Formula & Symmetry & Case & Method & Remark & Highest phonon wavenumber at q = 0 (without LO–TO splitting) [cm-1] & observed \\
\hline
zinc-blende gallium arsenide & F-43m & - & GFN1-xTB (tight binding) & without LO-TO splitting & 212 & highest zone-centre phonon 268.2 cm⁻¹ (far-infrared ellipsometry) \\
Mn$_3$CoNi$_8$ & Pmmm & - & PET-OMat-S (machine-learned potential) & without LO-TO splitting & 286 & - \\
ordered Sn$_{0.5}$Ge$_{0.5}$S$_2$ & Cmmm & - & MACE-MPA-0 (machine-learned potential) & without LO-TO splitting & 318 & - \\
LiAgCl$_2$ & R-3m & - & SevenNet-0 (machine-learned potential) & without LO-TO splitting & 304 & - \\
LuLaIr$_6$B$_4$ & P6/mmm & - & PET-OMat-S (machine-learned potential) & without LO-TO splitting & 717 & - \\
ordered RuSn$_{0.25}$Si$_{0.75}$ & R3 & - & MACE-MPA-0 (machine-learned potential) & without LO-TO splitting & 391 & - \\
BiSbTe$_3$ & - & sheet, +3% biaxial strain in its plane & DFT-PBEsol & without LO-TO splitting & 157 & - \\
IrRhAl$_2$ & P4/mmm & +2% biaxial strain in the (001) plane & DFT-PBEsol & without LO-TO splitting & 413 & - \\
MgSnAs$_2$ & P3m1 & - & SevenNet-l3i5 (machine-learned potential) & without LO-TO splitting & 270 & - \\
hcp silver & - & +1% uniaxial strain along [0001] & DFT (LDA) & without LO-TO splitting & 181 & - \\
ScTaO$_4$ (scandium tantalate) & Pc & - & SevenNet-l3i5 (machine-learned potential) & without LO-TO splitting & 776 & - \\
ordered Hf$_{0.5}$Ti$_{0.5}$O$_2$ & I-4m2 & -2.4% biaxial strain in the (001) plane & MACE-MPA-0 (machine-learned potential) & without LO-TO splitting & 667 & - \\
W$_2$MoCrN$_4$ & Cm & - & PET-OMat-S (machine-learned potential) & without LO-TO splitting & 640 & - \\
Ga$_2$AlPAs$_2$ & I-4m2 & +2% biaxial strain in the (001) plane & DFT-PBE & without LO-TO splitting & 365 & - \\
Al2SeS & R3m & - & PBE+D3 & without LO-TO splitting & 477 & - \\
ordered Cd$_{0.8}$Hg$_{0.2}$Se & I-4 & - & DFT-PBEsol & without LO-TO splitting & 190 & - \\
B1 tantalum carbide & - & - & AM05 & without LO-TO splitting & 566 & - \\
NaFeN & P6$_3$mc & +1% biaxial strain in the (10-10) plane & DFT-PBE & without LO-TO splitting & 665 & - \\
Mg$_2$ZnO$_3$ & P-3m1 & -0.8% uniaxial strain along [0001] & r²SCAN+D4 & without LO-TO splitting & 643 & - \\
TiRu & Pm-3m & on the lattice of TiCo & DFT-PBE & without LO-TO splitting & 272 & - \\
Ga2TeSe & - & sheet, +2% uniaxial strain in its plane, at right angles to a shortest lattice vector, other dimensions held & DFT-r2SCAN & without LO-TO splitting & 288 & - \\
Ba$_2$SbI & P4/mmm & - & revPBE+D3(BJ) & without LO-TO splitting & 118 & - \\
W2S3Se & P-3m1 & - & r²SCAN+rVV10 & without LO-TO splitting & 437 & - \\
AuB3Sb3 & Pm & - & PET-MAD-S 1.6 (machine-learned potential) & without LO-TO splitting & 1000 & - \\
NaCd$_2$ & Fd-3m & - & DFT-r2SCAN & without LO-TO splitting & 172 & - \\
rutile iridium oxide & - & -2% uniaxial strain along [001] & DFT (LDA) & without LO-TO splitting & 798 & unstrained IrO2 (rutile, P42/mnm): highest zone-centre phonon 752 cm⁻¹ (Raman scattering) \\
VNbN2 & P63/mmc & - & DFT-PBE & without LO-TO splitting & 620 & - \\
WC (tungsten carbide) & Fm-3m & -1.5% biaxial strain in the (110) plane, other dimensions held & MACE-MPA-0 (machine-learned potential) & without LO-TO splitting & 198 & - \\
ScInN2 & P4/mmm & at 1.5 GPa & SevenNet-0 (machine-learned potential) & without LO-TO splitting & 450 & - \\
SrCeAlO$_4$ & I4mm & - & PET-OMat-S (machine-learned potential) & without LO-TO splitting & 656 & - \\
KHgCO$_3$F & P-6m2 & - & PET-OMat-S (machine-learned potential) & without LO-TO splitting & 1361 & - \\
delta-niobium nitride & - & - & MACE-MPA-0 (machine-learned potential) & without LO-TO splitting & 363 & - \\